ordered TiSi$_{0.75}$Ge$_{0.25}$ [P2/m] by r2SCAN meta-GGA (remark: doubtful: it includes the strain energy of another functional's geometry) -> heat of formation -0.51 eV atom⁻¹
wurtzite gallium(III) nitride by DFT-LDA -> volume per atom 11.1 Å³ per atom; vs observed: volume = 11.52 Å³/atom (diffraction)
ordered W$_{0.5}$Mo$_{0.5}$ [Cmme], (001)-plane biaxial strain: +1.6% by DFT-LDA -> mean density of states in a window of roughly ±0.2 eV centred on E$_F$ 0.554 states/eV per atom, strain energy E$_s$ 11.97 meV atom⁻¹, average in-plane stress (tensile positive) 7.474 GPa
Re$_5$Cr$_2$W$_8$ [P4$_2$/mnm] by DFT (PBE) -> heat of formation 0.11 eV atom⁻¹
cubic hafnium(IV) nitride by r2SCAN meta-GGA -> volume per atom 10.7 Å³ per atom; vs observed: volume = 10.75 Å³/atom (diffraction)
GaCuCaP$_2$ [I$\bar{4}$m2] by PET-OMat-S (machine-learned potential) -> bulk elastic modulus 63 GPa
K4PBr [R-3m] by DFT (PBEsol) -> second-order elastic constant C$_{44}$ 5.91 GPa
beta-titanium tribromide, (0001)-plane biaxial strain: +2.4% by PBE+D3(BJ) -> volume per atom 28.6 Å³ per atom; vs observed: unstrained TiBr3 (R-3): volume = 28.21 Å³/atom (diffraction)
ZnCaBr$_4$, 2D form by HSEsol -> computed lowest direct bandgap 4.689 eV
Mo$_2$Ti$_2$CN$_3$ [P3m1], uniaxial strain ∥ [0001]: -1% by PET-OMat-S (machine-learned potential) -> volume per atom 10.0 Å³ per atom
orthorhombic tridymite (silicon dioxide) [C222$_1$] by DFT (PBE) -> length of lattice vector a 5.044 angstrom, lattice constant b 8.923 angstrom, lattice constant c 8.378 angstrom, density 2.117 g/cm³, mean nearest-neighbour (NN) spacing 1.620 angstrom, minimum distance from Si to its nearest neighbors 1.616 angstrom; vs observed: a = 5.034, b = 8.755, c = 8.212 Å (diffraction, on the paper's own axes), density = 2.26 g/cm³ (α-tridymite, natural mineral)
GeSi3C4 [Cm] by GFN1-xTB (tight binding) -> volume per atom 11.8 Å³ per atom
In$_2$SbBr, 2D form by RPBE (remark: doubtful) -> direction-averaged hole mass m$_h$ (harmonic mean) 1.090 m₀
Mo$_2$CdCaO$_8$ [I$\bar{4}$], (100)-plane biaxial strain: -1% by DFT (PBEsol) -> strain energy E$_s$ 1.178 meV atom⁻¹, average in-plane stress (tensile positive) -1.343 GPa
Ni$_2$Pt$_3$MnPd$_2$ [Cmmm], in the Fe$_2$MnPt$_3$Ni$_2$ lattice by DFT-LDA -> mean density of states in a window of roughly ±0.2 eV centred on E$_F$ 1.384 states/eV per atom, degree of spin polarisation around E$_F$ -9.53 %, largest local spin magnetic moment μ$_{spin}$ 3.117 μB
BaSnO3 [Imma], -1.6% uniaxial strain along [001] by rigid-ion Morse (force field) (remark: doubtful) -> strain energy E$_s$ 2.707 meV atom⁻¹, uniaxial stress (tension positive) -3.902 GPa
Au$_3$Pd [Pm$\bar{3}$m], in the NiAu$_3$ lattice by DFT-LDA (remark: doubtful) -> mean Fermi speed 9.752 10⁵ m/s
rocksalt zirconium mononitride by DFT (PBE) -> mean density of states in a window of roughly ±0.2 eV centred on E$_F$ 0.338 states/eV per atom, mean Fermi speed 10.07 10⁵ m/s
Pb3SeO6 [Cmcm] by r²SCAN+rVV10 -> volume per atom 18.7 Å³ per atom
CsGeI$_2$Br [C2] by RPBE -> computed electronic band gap 1.56 eV
BiPSe$_4$ [Cm] by PET-OMat-S (machine-learned potential) -> heat of formation 0.00 eV atom⁻¹
2H-SiC [P63mc], +2.4% biaxial strain in the (10-10) plane by AM05 -> direction-averaged hole mass m$_h$ (harmonic mean) 0.654 m₀, strain energy E$_s$ 19.83 meV atom⁻¹, average in-plane stress (tensile positive) 12.14 GPa; vs observed: unstrained SiC (phase not stated): hole mass = 1 m_e
thallium arsenic selenide [R3m], under 1 GPa pressure by r2SCAN meta-GGA -> volume per atom 28.8 Å³ per atom; vs observed: Tl3AsSe3 (R3m) at ambient pressure: volume = 28.50 Å³/atom (diffraction)
hexagonal germania by PW91 -> computed electronic band gap 3.13 eV; vs observed: band gap = 6.6 eV (hexagonal, quartz type)